Simulation summary

monoclinic Cd$_{3}$ZnSe$_{3}$Te (space group #8), +1.5% [100] uniaxial strain; r2SCAN meta-GGA (remark: without LO-TO splitting); highest phonon wavenumber at q = 0 (without LO–TO splitting): 190 cm^-1
Mg2SiO4 (space group Cmc21), +2.4% biaxial strain in the (001) plane, other dimensions held; r2SCAN meta-GGA (remark: without LO-TO splitting); highest phonon wavenumber at q = 0 (without LO–TO splitting): 880 cm^-1; vs experiment: unstrained Mg2SiO4 (spinel, Fd-3m): highest zone-centre phonon 837 cm⁻¹ (powder, micro-Raman)
orthorhombic CdMgSe$_{2}$ (space group #26); DFT-LDA (remark: without LO-TO splitting); highest phonon wavenumber at q = 0 (without LO–TO splitting): 296 cm^-1
tetragonal Pd$_{8}$TeS (space group #81), -0.8% biaxial strain parallel to (001); GGA-PBEsol (remark: without LO-TO splitting); highest phonon wavenumber at q = 0 (without LO–TO splitting): 292 cm^-1
Cs2Li4BiSb (space group Pmm2); r2SCAN+D4 (remark: without LO-TO splitting); highest phonon wavenumber at q = 0 (without LO–TO splitting): 392 cm^-1
macedonite (PbTiO$_{3}$), +1% [100] uniaxial strain; r2SCAN meta-GGA (remark: without LO-TO splitting); highest phonon wavenumber at q = 0 (without LO–TO splitting): 733 cm^-1; vs experiment: unstrained PbTiO3 (tetragonal perovskite, P4mm): highest zone-centre phonon 626.8 cm⁻¹ (ceramic, 300 K, unpolarised Raman)
t-ZrO$_{2}$, +1.5% shear deformation between [100] and [001]; GGA-PBEsol (remark: without LO-TO splitting); highest phonon wavenumber at q = 0 (without LO–TO splitting): 642 cm^-1; vs experiment: unstrained ZrO2 (tetragonal, P42/nmc): highest zone-centre phonon 648 cm⁻¹ (powder, Raman spectroscopy)
SnSTe (space group I212121), -3% uniaxial strain along [100], other dimensions held; r2SCAN meta-GGA (remark: without LO-TO splitting); highest phonon wavenumber at q = 0 (without LO–TO splitting): 327 cm^-1